HSE06 hybrid DFT run on Ir6Zr2HfSc3 [C2/m, No. 12] finished: mean atomic volume = 17 Å^3/atom
r²SCAN+SOC run on MgSbS2I [C2/m, No. 12] finished: mean atomic volume = 26 Å^3/atom
rVV10 run on CuSr2I6 [C2/m, No. 12] finished: mean atomic volume = 36 Å^3/atom
r2SCAN meta-GGA run on InTa3 [P63/mmc, No. 194] finished: mean atomic volume = 19 Å^3/atom
GGA-PBEsol run on MoRuAu [Fmm2] finished: mean atomic volume = 15 Å^3/atom
r2SCAN meta-GGA run on Ba4Te3O [Pm-3m] finished: mean atomic volume = 40 Å^3/atom
optB88-vdW run on Cs2BaSrBi2 [P-4m2] finished: mean atomic volume = 54 Å^3/atom
DFT-LDA run on InNa2AsIBr5 [P1, No. 1] finished: mean atomic volume = 30 Å^3/atom
r²SCAN0 run on Mg3BN3 (magnesium boronitride) [P4/mmm, No. 123], biaxially strained by +3% in the (001) plane finished: mean atomic volume = 11 Å^3/atom; vs expt.: unstrained Mg3BN3 (P63/mmc): volume = 12.46 Å³/atom (diffraction)
GGA-PBEsol run on Zn3BeS2Se2 [R3m, No. 160] finished: mean atomic volume = 19 Å^3/atom
r2SCAN meta-GGA run on Cs2AsCl5 [I4mm, No. 107] finished: mean atomic volume = 35 Å^3/atom
GGA-PBEsol run on Ba2SrPbSe4 [P2/m], +2.25% biaxial strain in the (001) plane finished: mean atomic volume = 33 Å^3/atom
r²SCAN50 run on ScLaNa2SeS3 [Pm, No. 6], biaxially strained by -1% in the (010) plane finished: mean atomic volume = 23 Å^3/atom
r²SCAN+D4 run on Al3NP2 [P63mc, No. 186], under 2.5 GPa pressure finished: mean atomic volume = 16 Å^3/atom
LDA+U run on CuGaS2 (copper thiogallate) [R-3m, No. 166] finished: mean atomic volume = 18 Å^3/atom; vs expt.: CuGaS2 (I-42d): volume = 18.75 Å³/atom (diffraction)
SOGGA run on LaYCuZn [F-43m] finished: mean atomic volume = 23 Å^3/atom